Simulation summary

At the r2SCAN+U+rVV10 level, Cs2VCl4 in I4/mmm shows a me* (∥ ab) of 1.1 m_e.

At the DFT (r2SCAN) level, Sc3IrGaAl2Ge2 in Amm2 shows a C_abs/V of a small sphere in water (400–700 nm) of 9.3 μm²/μm³ and a C_abs/V of a small sphere in water (700–1350 nm) of 3.5 μm²/μm³.

According to DFT (r2SCAN), InCr2S4 in Fd-3m has a shear modulus G of 22.8 GPa, a Young's modulus of elasticity of 62.8 GPa, a transverse contraction ratio of 0.37, a ρ of 4.12 g/cm³, a modulus of hydrostatic compression of 82.9 GPa and an AU of 2.3.

According to DFT (r2SCAN), C1 Nb3 Pd1 in Cmcm has a real dielectric function ε1(633 nm) of 0.50 and an absorptive part ε2 of the complex permittivity for 633 nm light of 27.

At the DFT (r2SCAN) level, Fe in R-3m shows an iron 3d density of states at the Fermi energy per eV per iron atom of 0.77.

At the DFT (r2SCAN) level, Sr2Au2AsP in P-6m2 shows a compression modulus of 67 GPa.

According to DFT (r2SCAN), Ag5 Au3 in I-4m2 has a V/N of 17.4 A^3/atom.

At the DFT (r2SCAN) level, Al7 Ni3 in Im-3m shows an electric field gradient Vzz at Ni of -1.42 ×10²¹ V/m², a η of the EFG at Ni of 0.00, a Ni NQCC (absolute value) of 5.54 MHz and a frequency of the uppermost Ni NQR line of 2.77 MHz.

At the r2SCAN+rVV10 level, Ba2ZnSnTe5 in Cmc21 shows an average QTAIM atomic volume of Ba of 28.3 Å³, an average QTAIM atomic volume of Zn of 19.5 Å³, an average QTAIM atomic volume of Sn of 23.4 Å³ and an average QTAIM atomic volume of Te of 42.6 Å³.

At the r2SCAN+rVV10 level, C22H28N2NiO10 in P-1 shows an electron effective mass for density of states calculations of 4.2 m_e, an effective density of states in the conduction band at 300 K of 2.1e+20 cm^-3, a spacing of the two lowest conduction bands in the spin channel of the CBM of 0.21 eV, an energy distance to the bottom of the conduction band of opposite spin of 0.01 eV, an effective mass of holes of 12 m_e and a hole DOS mass mdh of 7.0 m_e.

According to DFT (r2SCAN), BaMg2Ag3 in Cmcm has a compression modulus of 39 GPa.

At the DFT (r2SCAN) level, Ga4 La5 in C2/m shows a C44 of 39.9 GPa, a C55 of 16.5 GPa, a C66 of 31.0 GPa, a C15 of -17.7 GPa, a C25 of -0.1 GPa and a C35 of -17.0 GPa.

According to DFT (r2SCAN), Au1 Hf4 Sb1 in C2/m has a hafnium 5d density of states at the Fermi energy per eV per hafnium atom of 0.61, a gold 5d density of states at the Fermi energy per eV per gold atom of 0.049, an antimony 5s density of states at the Fermi energy per eV per antimony atom of 0.008 and an antimony 5p density of states at the Fermi energy per eV per antimony atom of 0.11.

According to DFT (r2SCAN), Pd2 Sn1 Sr1 in R-3m has a C11 of 141 GPa, a C12 of 66.3 GPa, a C13 of 26.7 GPa, a C33 of 73.8 GPa, a C44 of 15.6 GPa and a C14 of -1.1 GPa.

At the DFT (r2SCAN) level, Al1 Ir1 La1 in Pnma shows an average QTAIM atomic volume of La of 21.4 Å³, an average QTAIM atomic volume of Ir of 31.7 Å³ and an average QTAIM atomic volume of Al of 9.8 Å³.

According to DFT (r2SCAN), Hf2 Ni1 Zr1 in P4/mmm has a real dielectric function ε1(633 nm) of -6.2 and an absorptive part ε2 of the complex permittivity for 633 nm light of 21.

According to r2SCAN+rVV10 shifted to the HSE06 gap, Br8 In3 Tl1 in C2/m has a RI at 589 nm (along b) of 1.98, a refractive index for 589 nm light polarised at an angle of 17° to the a-axis of 2.03 and an index of refraction at 589 nm for light polarized 17° from the c-axis of 2.06.

At the r2SCAN+rVV10 level, Nb2S in P4/nmm shows a C11 of 286 GPa, a C12 of 124 GPa, a C13 of 42.5 GPa, a C33 of 92.9 GPa, a C44 of 37.7 GPa and a C66 of 115 GPa.

According to r2SCAN+rVV10, Au3 F18 Sb2 in P21/c has a V/N of 13.9 A^3/atom. As measured, it has a volume of 14.48 Å³/atom (diffraction).

According to r2SCAN+rVV10, C19H13CoNO5 in C2/c has a ΔE to next VB (same spin) of 0.11 eV.

According to r2SCAN+rVV10, C14H16CdN2O6 in P21/c has an effective mass of holes at 3° to the bc-plane normal of 2.3 m_e, a mh* (∥ b) of 6.1 m_e and a hole mass 3° off the c-axis of 9.9 m_e.

At the DFT (r2SCAN) level, Al3 Ru2 in I4/mmm shows an unscreened Drude plasma frequency ħω_p of 4.40 eV, a lowest bare plasma energy over all polarisations of 3.05 eV, a first (lowest) plasmon energy of 1.34 eV, a spectral width of the transmission window above the plasmon of 0.00 eV, a solar absorptivity of the opaque material of 53 % and a VLT (10 nm film) of 32 %.

According to DFT (r2SCAN), Mn2 Pd4 Sb1 Sn1 in R-3m has an absolute local spin moment on Mn including SOC of 4.23 μ_B and a net spin moment μS from a spin-orbit calculation of 8.94 μB per formula unit.

According to DFT (r2SCAN), Ir3 Sc4 Zn1 in I4/mmm has a wavelength of the reflectance dip of 460 nm and a R_min at the reflectivity dip of 33 %.

According to r2SCAN+rVV10, Br6 Li1 Pa1 in C2 has an average QTAIM atomic volume of Li of 3.9 Å³, an average QTAIM atomic volume of Pa of 18.8 Å³ and an average QTAIM atomic volume of Br of 37.9 Å³.

At the DFT (r2SCAN) level, Cu2InGaSe4 in I-4 shows a me* (∥ ab) of 0.064 m_e and an effective electron mass in the c direction of 0.067 m_e.

According to r2SCAN+rVV10 shifted to the HSE06 gap, Cu1 O2 Rb5 Te1 in P4/mmm has a refractive index perpendicular to the c axis at 589 nm of 1.86 and a refractive index for 589 nm light polarised parallel to the c-axis of 1.92.

At the DFT (r2SCAN) level, Y2AsO in Pmmn shows an yttrium 4d density of states at the Fermi energy per eV per yttrium atom of 0.58, an arsenic 4s density of states at the Fermi energy per eV per arsenic atom of 0.006, an arsenic 4p density of states at the Fermi energy per eV per arsenic atom of 0.054 and an oxygen 2p density of states at the Fermi energy per eV per oxygen atom of 0.016.

At the r2SCAN+rVV10 level, CuC5O2N2H3Br in Pmc21 shows a V/N of 12.0 A^3/atom. In the lab, it shows a volume of 12.54 Å³/atom (293 K, diffraction).

According to DFT (r2SCAN), Mg3FePd12 in P4/mmm has a N(EF) of 0.93 per eV per atom.

According to DFT (r2SCAN), In2 Mg4 Sn3 in P-1 has a C45 of -0.2 GPa, a C46 of 0.2 GPa and a C56 of 1.3 GPa.

According to r2SCAN+rVV10, C10H12N2O2 in P21 has an electron effective mass along b of 9.8 m_e and an electron m* at 3° relative to the a axis of 14 m_e.